Compound	Space group	Case	Theory	Remark	Result	measured
HfZr₂V₂N₅	R3̄m	+1.5% (112̄0) biaxial strain	PET-MAD-S 1.6 (machine-learned potential)	-	V/N 10.8 Å³ per atom	-
HgZnSSe	R3m	-	RPBE	-	lowest optical-branch frequency at the BZ center (negative for an imaginary mode) 36.31 1/cm	-
HfTa₂Nb₂N₅	I4mm	-	DFT (PBEsol)	-	lowest optical-branch frequency at the BZ center (negative for an imaginary mode) 53.63 1/cm	-
InGaNSb	P3m1	+1% (0001) biaxial strain	DFT (LDA)	-	D(E) averaged from about 0.2 eV below to about 0.2 eV above E_F 0.206 states/eV per atom	-
Sb₂Sr₂CaFe₂O₈	I4/mmm	-	hybrid DFT (HSE06)	-	highest spin magnetic moment among all atomic sites 3.406 μB	-
MoAg	Cmmm	-	DFT (PBEsol)	-	D(E) averaged from about 0.2 eV below to about 0.2 eV above E_F 0.654 states/eV per atom; average electron speed at the Fermi level 5.909 10⁵ m/s; G_VRH 55.95 GPa; VRH Young's modulus 153.3 GPa	-
SrBa₂F₆	P3̄m1	-	revPBE+D3(BJ)	doubtful	orientationally averaged effective hole mass (harmonic average) 5.234 m_e	-
copper gallium sulfide	P3m1	-	DFT (PBEsol)	-	unit-cell parameter a 3.726 Å; unit-cell edge length c 6.132 Å; mass per unit volume 4.445 g/cm^3; longest S bond length in the first coordination shell 2.384 Å	CuGaS2 (gallite, I-42d): density = 4.35 g/cm³ (calculated from X-ray cell)
B2 cobalt aluminide	-	+2% (001) biaxial strain	EAM (force field)	-	lowest optical-branch frequency at the BZ center (negative for an imaginary mode) 281.6 1/cm	-
ZrSF₂	P4/mmm	-	DFT (r2SCAN)	doubtful	V/N 21.3 Å³ per atom	-
Ni₂AuSb	Fm3̄m	-	SCAN	-	D(E) averaged from about 0.2 eV below to about 0.2 eV above E_F 0.583 states/eV per atom; average electron speed at the Fermi level 5.725 10⁵ m/s	-
α-W2C	P-3m1	-	PET-OMAD-S (machine-learned potential)	-	G_VRH 114.5 GPa; VRH Young's modulus 305.8 GPa; relative total energy (Pbcn phase taken as zero) 59.62 meV atom⁻¹; ν_VRH 0.336; polycrystalline longitudinal elastic wave velocity v_l 5.218 km s⁻¹; transverse sound velocity v_t of the polycrystalline aggregate 2.594 km s⁻¹	W2C (P-31m): Poisson's ratio = 0.286 (polycrystal); W2C (hexagonal): Young's modulus = 417 GPa
NbMoIrAg	Pmm2	-	DFT (PBE)	doubtful	average electron speed at the Fermi level 3.729 10⁵ m/s	-
Ag₂GaAlS₄	I4̄	+2.4% biaxial (001) strain at constant perpendicular cell length	DFT (PBE)	-	calculated E_gap 1.34 eV	-
LuCdSn	F4̄3m	-	optB88-vdW	-	D(E) averaged from about 0.2 eV below to about 0.2 eV above E_F 0.671 states/eV per atom; average electron speed at the Fermi level 5.855 10⁵ m/s	-
Ge₄C	Imma	-	DFT (r2SCAN)	-	D(E) averaged from about 0.2 eV below to about 0.2 eV above E_F 0.162 states/eV per atom	-